Q: What does HSE06+D3(BJ) give for AgYTe2 in R3m?
A: The atomic volume is 33 Å³/atom.

Task: estimate the PET-OMat-S (machine-learned potential) result for Ti6NbMo2Ni3 in Cmmm.
Answer: atomic volume 15 Å³/atom

Q: What does SG4 give for CsK2Tl3I6 in Cm?
A: The atomic volume is 45 Å³/atom.

Q: What does DFT-PBEsol give for chalcostibite CuSbS2 in Pnma (at 2 GPa)?
A: The atomic volume is 19 Å³/atom.
In experiments on CuSbS2 (Pnma) at ambient pressure, the volume is 20.70 Å³/atom (diffraction).

Task: estimate the DFT-r2SCAN result for CdSnSb2 in I-42d.
Answer: atomic volume 35 Å³/atom

Q: What does DFT-PBEsol give for BeCdSe2 in P-4m2 (+1% (001) biaxial strain)?
A: The atomic volume is 22 Å³/atom.

Q: What does DFT-HSE06 give for CoPt8 in I4/mmm (at 5 GPa)?
A: The atomic volume is 15 Å³/atom.

Task: estimate the HSEsol result for NaAlVO4 in I-4.
Answer: atomic volume 14 Å³/atom

Q: What does DFT-r2SCAN give for Al3NAs2 in P3m1?
A: The atomic volume is 18 Å³/atom.

Task: estimate the DFT-r2SCAN result for Na5LiO6 in R32.
Answer: atomic volume 12 Å³/atom

Task: estimate the PET-OMat-S (machine-learned potential) result for RbRhF6 in R-3m.
Answer: atomic volume 17 Å³/atom

Q: What does HSEsol give for kappa-Co3AlC in Pm-3m?
A: The atomic volume is 10 Å³/atom.

Q: What does DFT-PBEsol give for Cr4Ru in I4/m (+2% biaxial strain in the (001) plane)?
A: The atomic volume is 12 Å³/atom.

Task: estimate the DFT-PBEsol result for wolframite-type NiMoO4 (-1% (010) biaxial strain) (remark: not the ground state).
Answer: atomic volume 10 Å³/atom

Task: estimate the optB88-vdW result for Ge2Si in Imm2 (ε_[001] = -3%, uniaxial).
Answer: atomic volume 23 Å³/atom

Q: What does DFT-HSE06 give for cubic BaTiO3 in Pm-3m?
A: The atomic volume is 13 Å³/atom.
In experiments on it, the volume is 12.89 Å³/atom (diffraction).

Task: estimate the HSEsol result for PtAg5 in Cmmm.
Answer: atomic volume 16 Å³/atom

Task: estimate the DFT-r2SCAN result for MnWV4 in F-43m.
Answer: atomic volume 14 Å³/atom

Task: estimate the DFT-r2SCAN result for rhombohedral GdOF.
Answer: atomic volume 14 Å³/atom

Task: estimate the PET-OMat-S (machine-learned potential) result for ZnTe in P6422.
Answer: atomic volume 27 Å³/atom
Experiment gives ZnTe (F-43m) a volume of 28.08 Å³/atom (diffraction).

Task: estimate the DFT-PBEsol result for Ag2RaSiS4 in I-42m.
Answer: atomic volume 23 Å³/atom

Q: What does DFT (LDA) give for SnGeTe3 in P-31m?
A: The atomic volume is 30 Å³/atom.

Q: What does DFT (LDA) give for TiSe2 in P63mc (-1.6% (0001) biaxial strain)?
A: The atomic volume is 20 Å³/atom.
As measured, unstrained TiSe2 (P-3m1) has a volume of 21.80 Å³/atom (diffraction).

Q: What does MACE-MPA-0 (machine-learned potential) give for Zr2Zn3Ga in Pmm2?
A: The atomic volume is 17 Å³/atom.